orthorhombic Cs2 Fe1 Mn1 S4 (Imm2), -2% equibiaxial strain in (001) by GGA-PBE (remark: not the ground state) => volume per atom 29 Å3/atom
NiMoP2 (P63/mmc), +1.2% uniaxial strain along [0001] by MACE-MPA-0 (machine-learned potential) => strain energy 1.416 meV atom⁻¹, uniaxial stress σ (positive in tension) 2.799 GPa
Pb5SnS4Se2 (C2/m), +3% uniaxial strain along [010], other dimensions held by GGA-PBE (remark: doubtful: the gap is so narrow that the bands may be inverted) => average electron effective mass 0.14 m_0
In2Al2P3As (R3m), -2.4% biaxial strain in the (0001) plane by RPBE => average electron effective mass 0.28 m_0
monoclinic Pt1 Te4 V1 (P2/m), -1.5% uniaxial deformation along [001] by LDA => total magnetic moment per atom 0.3 μB/atom
Ga2 In2 S1 Se3, sheet, +2.4% in-plane biaxial strain by GGA-PBEsol => calculated bandgap 1.2 eV
α-BiNbO4, shear strain of +4.5% between the [100] and [010] directions by WC => mh* (harmonic average over directions) 2.323 m_0
VTaC2 (P-6) by MACE-MPA-0 (machine-learned potential) => frequency of the lowest Γ-point optical mode (negative values denote imaginary frequencies) 18.41 cm-1
monoclinic Ag2 Mg1 Se4 Sn1 (C2/m) by PW91 => calculated bandgap 0.0 eV
trigonal Hg1 Mg3 S2 Se2 (P3m1), -2% equibiaxial strain in (11-20) by TPSS => volume per atom 25 Å3/atom
orthorhombic As1 Cu1 K2 (Cmcm), pressure: 3 GPa by GGA-PBEsol => average electron effective mass 0.34 m_0
monoclinic Mn1 O8 Sn1 Ta2 (C2/m), antiferromagnetic order between adjacent (010) planes by GGA-PBEsol => volume per atom 14 Å3/atom
zinc-blende AlAs, -1% equibiaxial strain in (001) by r²SCAN => calculated Eg^dir 2.692 eV; vs observed: unstrained AlAs (F-43m): smallest direct gap 3.1 eV (300 K, at Gamma)
HfZr2VO8 (P-4m2) by GGA-PBEsol => E_form -3.2 eV per atom
Ti3Al (P63/mmc), +3.6% shear strain between [0001] and [1-100] by MEAM (force field) => frequency of the lowest Γ-point optical mode (negative values denote imaginary frequencies) 130.5 cm-1
huebnerite MnWO4, +4.5% biaxial strain parallel to (100), zero out-of-plane strain by GGA-PBE => total magnetic moment per atom 0.8 μB/atom
tetragonal ZrO2, -2.4% equibiaxial strain in (001) by rigid-ion Morse (force field) (remark: doubtful) => volume per atom 11 Å3/atom; vs observed: unstrained ZrO2 (P42/nmc): volume 11.13 Å³/atom (diffraction)
HfTiS4, sheet by HSE => IP 6.7 eV
rhombohedral Al1 In1 Mg1 O4 (R3m) by GGA-PBE => calculated Eg^dir 2.867 eV
LiMg (P-6m2), -1.5% biaxial strain in the (10-10) plane by GGA-PBEsol => volume per atom 21 Å3/atom
triclinic Mn1 O14 P4 V2 (P-1) by PBE+U => total magnetic moment per atom 0.4 μB/atom
trigonal Hf2 S3 Se1 (P3m1), +3% equibiaxial strain in (0001) by PBE+D3(BJ) => average electron effective mass 0.73 m_0
TiSi2O6 (C2) by HSE03 => calculated Eg^dir 5.611 eV
tetragonal In1 Na1 O1 (P4/mmm) by GGA-PBEsol => electronic DOS in a window of about ±0.4 eV centered on the Fermi energy 0.228 states/eV per atom
trigonal Se1 Sn1 Te1 (P-3m1) by vdW-DF-cx => volume per atom 29 Å3/atom
tetragonal Hf1 Nb1 O6 Sr2 (P4/mmm) by MACE-MPA-0 (machine-learned potential) => E_form -3.2 eV per atom
trigonal Cr2 Cu1 K3 O8 (P-3m1) by r²SCAN (remark: doubtful: it includes the strain energy of another functional's geometry) => E_form -1.9 eV per atom
tetragonal Li2 Se2 V1 (P-4m2), antiferromagnetic order between adjacent (110) planes by GGA-PBEsol => calculated bandgap 0.0 eV
Bi1 Sb1 Sn1 Te4, sheet, uniaxially strained in-plane by +3%, normal to a shortest lattice vector, remaining dimensions unchanged by HSE06@PBE => calculated bandgap 0.8 eV
rhombohedral As1 Ga5 Sb4 (R3m) by GGA-PBE => calculated bandgap 0.0 eV; vs observed: GaAs0.2Sb0.8 (alloy, F-43m): band gap 0.68 eV (polycrystal, 300 K, optical)
orthorhombic Pb5 S1 Se4 (Immm) by r²SCAN => first-shell S bond distance (max.) 3.071 angstrom
monoclinic Hf1 O4 Ti1 (C2/m), +4.5% equibiaxial strain in (001) by GGA-PBE => calculated bandgap 3.1 eV; vs observed: Hf1 O4 Ti1 (orthorhombic, Pbcn): optical gap 3.42 eV (film, as deposited, indirect allowed transition, XPS Hf:Ti 0.48:0.52, optical absorption)